Task: estimate the DFT (PBEsol) result for hexagonal CSiTi2 (space group P6_3/mmc, #194).
Answer: theoretical band gap 0.0 eV

Q: What does DFT (PBEsol) give for tetragonal Au2LaSnZn (space group P4/nmm, #129)?
A: The formation energy is -0.6 eV per atom.

Task: estimate the MS2 result for orthorhombic Cd2Hg2STe3 (space group Pmmm, #47) (remark: doubtful: it includes the strain energy of another functional's geometry).
Answer: formation energy -0.2 eV per atom

Q: What does r2SCAN meta-GGA give for tetragonal InNSc2Y (space group P4/mmm, #123)?
A: The lattice constant a is 4.511 Å, the lattice constant c is 4.748 Å, the density is 5.286 g/cm³ and the mean distance to the nearest neighbour is 2.466 Å.

Task: estimate the MACE-MPA-0 (machine-learned potential) result for MgFe2Pd9 (space group I4/mmm) (I4/mmm order with 67% unlike pairs).
Answer: shear modulus (Hill average) 63.93 GPa, Young's modulus (Hill average) 167.9 GPa, highest zone-centre vibration of the computed cell 257.2 cm⁻¹, energy relative to the P4/mmm order 5.100 meV/atom, Poisson's ratio (Hill average) 0.313 and longitudinal speed of sound in a polycrystal 4.849 km/s

Q: What does r2SCAN+rVV10 give for monoclinic HfSSe2TaTe (space group Pm, #6) (+2.4% (001) biaxial strain)?
A: The volume is 25 Å³ per atom.

Task: estimate the PET-OMat-S (machine-learned potential) result for TiCoGa2 (space group Cmcm).
Answer: bulk modulus 130 GPa

Task: estimate the r2SCAN meta-GGA result for Fe2CrMn (space group Fm-3m) (remark: doubtful).
Answer: formation energy 0.2 eV per atom

Q: What does HSE06 hybrid DFT give for orthorhombic O3PbZn2 (space group Immm, #71)?
A: The theoretical band gap is 2.8 eV.

Task: estimate the DFT (PBEsol) result for TlFeCl6 (space group R-3) (spins up-up-down).
Answer: magnetic moment 0.2 μB per atom

Q: What does SG4 give for D0a NbNi3 (uniaxial [100] strain of -2%)?
A: The volume is 12 Å³ per atom.
As measured, unstrained NbNi3 (Pmmn) has a volume of 12.44 Å³/atom (diffraction).

Q: What does HSE06 hybrid DFT give for monoclinic Al8AsN2P3Sb2 (space group C2, #5) (using the Ga8N2AsP3Sb2 cell parameters)?
A: The theoretical band gap is 1.5 eV.

Task: estimate the rVV10 result for monoclinic C8H4Cl2N2 (space group C2/c, #15) (at 8 GPa).
Answer: volume 9 Å³ per atom
Experimentally, C8H4Cl2N2 (C2/c) at ambient pressure has a volume of 12.25 Å³/atom (120 K, diffraction).

Q: What does HSE06+D3 give for C3H5N9 (space group P-1) (-1.5% biaxial strain in the (001) plane)?
A: The theoretical smallest direct gap is 4.797 eV, the energy relative to the unstrained cell is 0.928 meV/atom and the mean in-plane stress, positive in tension is -0.832 GPa.

Q: What does TM give for orthorhombic SiP (silicon monophosphide) (space group Pnnm, #58) (at 8 GPa)?
A: The theoretical band gap is 0.0 eV.
Experimentally, SiP (Cmc21) at ambient pressure has a band gap of 1.71 eV.

Q: What does DFT (PBEsol) give for Li2SnSTe2 (space group P3m1)?
A: The volume is 23 Å³ per atom.